Computed values

formula & symmetry & case & lab value & method & remark & result \\
\hline
Cu₂LaO₄Sc & P-3m1 & - & - & AM05 & - & conduction-band effective mass 1.04 m0 \\
As₂Ga₅N₂Sb & R3m & +2% biaxial strain parallel to (0001) & - & SevenNet-0 (machine-learned potential) & - & lowest optical phonon frequency at Γ (imaginary shown as negative) 30.59 1/cm \\
Ag2InGaSSe3 & P1 & - & - & r²SCAN+rVV10 & - & volume per atom 24.9 Å^3/atom \\
AuCsSe₃ & C2/c & [001], [010] shear strain component = +2.4% & - & DFT-PBEsol & - & theoretical minimum direct band gap 1.030 eV \\
CdHgS₃SeZn₂ & Pm & - & - & DFT-r2SCAN & without LO-TO splitting & highest-frequency Γ mode without LO–TO splitting 313 1/cm \\
CaSnO3 & R-3 & -3% uniaxial strain along [11-20], other dimensions held & - & DFT-HSE06 & - & lowest optical phonon frequency at Γ (imaginary shown as negative) 161.2 1/cm \\
Al₄Au₃Ca₂Pt₃ & Cmmm & - & - & PET-OMAD-S (machine-learned potential) & - & G_VRH 53.18 GPa; VRH-averaged elastic modulus E 139.1 GPa; maximum zone-centre vibrational frequency of the computational cell 388.4 1/cm; Poisson's ratio νH in the Hill approximation 0.308; polycrystalline longitudinal sound velocity 4.290 km s⁻¹; shear sound speed (polycrystalline) 2.261 km s⁻¹ \\
HfO₈SiSn₂ & Cmmm & - & - & DFT-r2SCAN & - & volume per atom 11.0 Å^3/atom \\
CNbSnW & P-6m2 & - & - & DFT-r2SCAN & - & DOS near EF (about ±0.2 eV) 0.623 states/eV per atom \\
GeSSnTe & Pmn2₁ & - & - & DFT (LDA) & - & volume per atom 24.9 Å^3/atom \\
C₄CaY & Cmmm & - & - & PET-MAD-S 1.6 (machine-learned potential) & - & volume per atom 14.8 Å^3/atom \\
NbV3Ni8 & Immm & -0.5% biaxial strain in the (001) plane & - & CHGNet 0.3.0 (machine-learned potential) & - & volume per atom 11.9 Å^3/atom \\
As₂BiGa₄P & I-4 & +1.6% biaxial (110) strain at constant perpendicular cell length & - & GFN1-xTB (tight binding) & - & elastic strain energy 4.894 meV per atom; mean in-plane stress (negative in compression) 1.776 GPa \\
Na2PbGeS4 & I-42m & - & - & DFT-HSE06 & - & theoretical energy gap 3.15 eV \\
A15 InNb₃ & - & - & volume 18.64 Å³/atom (diffraction) & r²SCAN+SOC & - & volume per atom 18.7 Å^3/atom \\
pyrochlore Lu₂O₇Ti₂ & - & under 3 GPa & Lu2O7Ti2 (Fd-3m) at ambient pressure: a = 10.011 Å, density 7290 kg/m³ & DFT-r2SCAN & - & length of lattice vector a 9.953 Å; mass per unit volume 7.513 g/cm3; mean nearest-neighbour distance 2.000 Å; smallest first-neighbour distance of oxygen 1.942 Å; maximum first-shell O–neighbour separation r_max 2.155 Å; dilatation ΔV/V -1.374 % \\
beta-MoGe2 & I4/mmm & - & MoGe2 (Pnma): volume 15.65 Å³/atom (diffraction) & SCAN & - & volume per atom 14.8 Å^3/atom \\
CdLuZnZr & I4/mmm & - & - & DFT-PBEsol & - & volume per atom 20.6 Å^3/atom \\
As₂HgSr₂ & Cmc2₁ & - & - & r²SCAN+D4+SOC & - & hole eff. mass (directional harmonic avg.) 0.192 m0 \\
BaCuSn & P-6m2 & - & - & DFT-PBEsol & - & mass per unit volume 6.122 g/cm3; mean nearest-neighbour distance 2.915 Å; length of lattice vector a 4.455 Å; c 5.043 Å; average Cu-site bond length (3 nearest neighbors) 2.572 Å \\
cinnabar (HgS) & P3221 & +0.75% shear strain between [0001] and [1-100] & - & rVV10 & - & lowest optical phonon frequency at Γ (imaginary shown as negative) 35.18 1/cm \\
Al₃AsP₂ & P-4m2 & - & - & SCAN & doubtful: it includes the strain energy of another functional's geometry & formation energy -0.69 eV atom⁻¹ \\
Ag₄Ba₃S₆Sr & Cm & - & - & PET-OMAD-S (machine-learned potential) & - & G_VRH 22.95 GPa; VRH-averaged elastic modulus E 59.96 GPa; Poisson's ratio νH in the Hill approximation 0.306; polycrystalline longitudinal sound velocity 3.856 km s⁻¹; shear sound speed (polycrystalline) 2.037 km s⁻¹; Debye characteristic temperature from elastic data 234.7 K \\
As₃Ga₄InP₂ & R3m & under 3 GPa & - & DFT-PBEsol & - & volume per atom 21.8 Å^3/atom \\
NaS & Immm & - & - & SCAN+rVV10 & - & theoretical energy gap 1.26 eV \\
AlCa₄Ga₃O₁₀ & Fmm2 & - & - & r²SCAN+rVV10 & - & volume per atom 12.0 Å^3/atom \\
Au₂CdNb & P4/mmm & - & - & DFT-HSE06 & - & volume per atom 18.1 Å^3/atom \\
ClMgO₄Ru & C2/m & - & - & DFT-HSE06 & - & maximum atom-resolved spin moment 0.425 μB \\
MgSSeZn & R3m & under 0.5 GPa & - & DFT-r2SCAN & - & static dielectric constant ε0 7.8 \\
AlGaK₂O₄ & P2/m & - & - & DFT-PBEsol & - & formation energy -2.09 eV atom⁻¹ \\
SrScCuTe3 & Cmcm & - & - & PET-OMAD-S (machine-learned potential) & - & formation energy -1.12 eV atom⁻¹ \\
AlFrS₂ & C2/c & - & - & DFT-r2SCAN & - & lowest optical phonon frequency at Γ (imaginary shown as negative) 31.54 1/cm; mean electronic dielectric constant ε∞ 3.319; mean long-wavelength refractive index 1.822 \\